| formula | symmetry | system | theory | remark | result | measured |
|---|---|---|---|---|---|---|
| GeCrTe3 | R-3 | - | SevenNet-l3i5+D3(BJ) (machine-learned potential) | - | volume per atom 27.0 Å^3/atom | volume 27.36 Å³/atom (270 K, diffraction) |
| BaZnF$_{4}$ | #36 | uniaxially strained by -0.5% along [100] | DFT-PBEsol | without LO-TO splitting | highest phonon wavenumber at q = 0 (without LO–TO splitting) 463 1/cm | - |
| Ga5AlSb6 | P3m1 | - | DFT-PBEsol | - | volume per atom 28.5 Å^3/atom | - |
| In7Te10 | R32 | +2.4% biaxial strain in the (11-20) plane | HSE06@PBE | - | calculated direct band gap 1.704 eV | - |
| rutile VO2 | P42/mnm | +2.4% uniaxial strain along [001], other dimensions held | DFT-PBEsol | - | DOS within ~0.2 eV of E$_{F}$ 0.531 states/eV per atom; spin polarisation in the vicinity of the Fermi level 95.75 %; highest spin magnetic moment among all atomic sites 1.041 μB; strain energy 7.260 meV atom⁻¹; σ (uniaxial, tension positive) 10.40 GPa | - |
| TiMoTe$_{4}$ | - | 2D form | DFT-PBE | - | mean nearest-neighbor separation 2.756 angstrom; distance between the outermost atomic planes 4.178 angstrom; unit-cell edge length a 3.360 angstrom; b 6.574 angstrom; mean distance between the titanium site and the 8 closest atoms 2.859 angstrom | - |
| ordered TaS$_{0.75}$Se$_{1.25}$ | #6 | - | optB88-vdW | doubtful | DOS within ~0.4 eV of E$_{F}$ 0.631 states/eV per atom | - |
| MnFePtCo5 | Pmmm | - | DFT-PBEsol | - | unit-cell edge length a 3.529 angstrom; b 5.066 angstrom; c lattice constant 5.067 angstrom; D$_{calc}$ 11.01 g/cm³; mean nearest-neighbor separation 2.471 angstrom; minimum distance from Co to its nearest neighbors 2.434 angstrom | - |